CsLaNF in R3m
functional: PBE
calculated smallest direct gap: 1.521 eV

CdPbTe₂ in R-3m, #166, substitutional Al impurity at the Cd site, doped with 25% aluminum
functional: PBE
lattice constant a: 4.439 Å
lattice constant c: 22.05 Å
mean distance from the doped site to its 6 nearest neighbours: 2.974 Å
change in volume per atom: -1.801 %

GeSi₅N₈ in I-4, #82, neutral missing N atom (next to 1 Ge and 2 Si), 28 atoms per supercell
functional: LDA
mean outward shift of the defect site's first shell of neighbours: -0.093 Å
largest shift of a host atom: 0.345 Å

HfGe₂SiO₈ in Pmmm, #47, substitutional Ga impurity at the Ge site (site 1 of 2), sublattice concentration 1/6
functional: LDA
remark: doubtful: it includes the strain energy of another functional's geometry
substitution energy: 1.06 eV

CoIr2 in C2/c
functional: SevenNet-0 (machine-learned potential)
energy of formation: 0.03 eV/atom

SnTi₂ZrS₈ in P2, #3
functional: r2SCAN
remark: doubtful: the cell's symmetry or starting geometry may have kept it from a lower structure
calculated band gap: 0.26 eV

Al₂S₃ (aluminum sulfide) in R-3c, #167, (10-11) slab, 7.5 Å thick film
functional: PBEsol
surface energy: 0.26 J/m2

face-centered cubic palladium, (001) slab, 5.8 Å thick film
functional: PBEsol
surface energy: 1.91 J/m2
experiment: Pd (fcc, Fm-3m): mean surface energy 2.1 J/m²

ferroelectric lithium niobate in R3c, #161, (11-20) slab, 10.3 Å thick film
functional: PBEsol
ionization energy: 6.99 eV

B20 nickel monosilicide in P2₁3, #198, substitutional As impurity at the Si site, sublattice concentration 1/16
functional: PBE
lattice constant a: 4.542 Å
mean distance from the doped site to its 7 nearest neighbours: 2.536 Å
change in volume per atom: 1.575 %

SiGe in Pnma, #62, (100) slab, slab thickness 13.1 Å, H-passivated
functional: r2SCAN
ionization energy: 4.51 eV

C15 Zn₂Hf, neutral O interstitial, 24 atoms per supercell
functional: r2SCAN
density of states within about 0.4 eV of the Fermi level: 0.662 states/eV per atom

Al₄GaAs₅ in Imm2, #44, neutral missing As atom (next to 2 Al and 2 Ga), 30 atoms per supercell
functional: PBEsol
mean outward shift of the defect site's first shell of neighbours: -0.275 Å
largest shift of a host atom: 0.337 Å

SrGa₂ (strontium digallide) in P6/mmm, #191, neutral missing Sr atom, 24-atom supercell, Ga-rich conditions
functional: rev-vdW-DF2
remark: doubtful: it includes the strain energy of another functional's geometry
defect formation energy: 1.66 eV

Ga₄TiHf in I-4m2, #119, neutral missing Ti atom, 24 atoms per supercell
functional: PBEsol
mean outward shift of the defect site's first shell of neighbours: -0.053 Å
largest shift of a host atom: 0.119 Å

MgZnO2 in P3m1, neutral Zn-on-Mg antisite (site 2 of 2), 32-atom cell, from the pure elements
functional: PW91
remark: doubtful: it includes the strain energy of another functional's geometry
defect formation energy: 2.41 eV

Al₄AgNi₂Ru in R-3m, #166, neutral Ru-on-Ni antisite, 32 atoms per supercell
functional: PBE
mean outward shift of the defect site's first shell of neighbours: 0.004 Å
largest shift of a host atom: 0.045 Å

MnP-type palladium monogermanide in Pnma, #62, (010) slab, 7.1 Å thick film
functional: PBE
work function: 4.48 eV

ZrTiO₄ (zirconium titanate) in Pmma, #51, (100) slab, 7.8 Å thick film
functional: LDA
remark: doubtful: it includes the strain energy of another functional's geometry
surface energy: 0.94 J/m2

MoSnS₄ in C2/m, #12, ultrathin sheet, 2-layer-thick film
functional: PBE+D3(BJ)
density of states within about 0.2 eV of the Fermi level: 0.355 states/eV per atom

NbTa₃Li₄O₁₂ in R3, #146
functional: MACE-MPA-0 (machine-learned potential)
transverse speed of sound in a polycrystal: 3.420 km/s
elastic Debye temperature: 508.1 K

CoSbO₄ in I-4m2, #119
functional: PBE
remark: doubtful
energy of formation: -1.13 eV/atom

PtPdS₂ in Pmm2, #25
functional: PET-OMAD-S (machine-learned potential)
lowest optical phonon at the zone centre (negative if imaginary): 35.63 cm⁻¹

Bi₂Sb₂S₃Te₃ in Cm, #8
functional: PBE+D3(BJ)
mean electron mass: 0.14 m_e

HfZrSe4 in P21/m
functional: PET-MAD-S 1.6+D3(BJ) (machine-learned potential)
volume: 25.2 Å³/atom

Nb₂Ti₅C₃N₄ in R3m, #160, substitutional O impurity at the N site (site 4 of 4), doped with 8.33% oxygen
functional: PBE
lattice constant a: 3.066 Å
lattice constant c: 52.75 Å
mean distance from the doped site to its 6 nearest neighbours: 2.258 Å
change in volume per atom: 0.317 %

LaY2TaO7 in Cmcm
functional: r2SCAN
volume: 13.7 Å³/atom

HfGeO4 in I41/a, F substituting for O, 1 in 16
functional: r2SCAN
remark: doubtful: it includes the strain energy of another functional's geometry
substitution energy: 1.77 eV

BN (boron nitride) in F-43m, #216, (110) slab, 16.6 Å thick film
functional: PBEsol
electron affinity: 4.30 eV
experiment: BN (cubic, F-43m): electron affinity -0.3 eV

BPS₄ (boron thiophosphate) in I-4, #82, (100) slab, 10.6 Å thick film
functional: PBEsol
ionization energy: 5.58 eV

AgNaClBr in R3m, #160, neutral Br-on-Ag antisite, 28 atoms per supercell
functional: PW91
calculated widest gap near the Fermi level: 1.304 eV
calculated gap between filled and empty levels: 1.304 eV

MgO₂ (magnesium peroxide) in Pa-3, #205, substitutional Cl impurity at the O site, doped with 12.5% chlorine
functional: PBE
calculated widest gap near the Fermi level: 2.288 eV
calculated gap between filled and empty levels: 0.908 eV
experiment: MgO2 (Pa-3): optical gap 4.41 eV (nanostructure, UV-Vis absorption)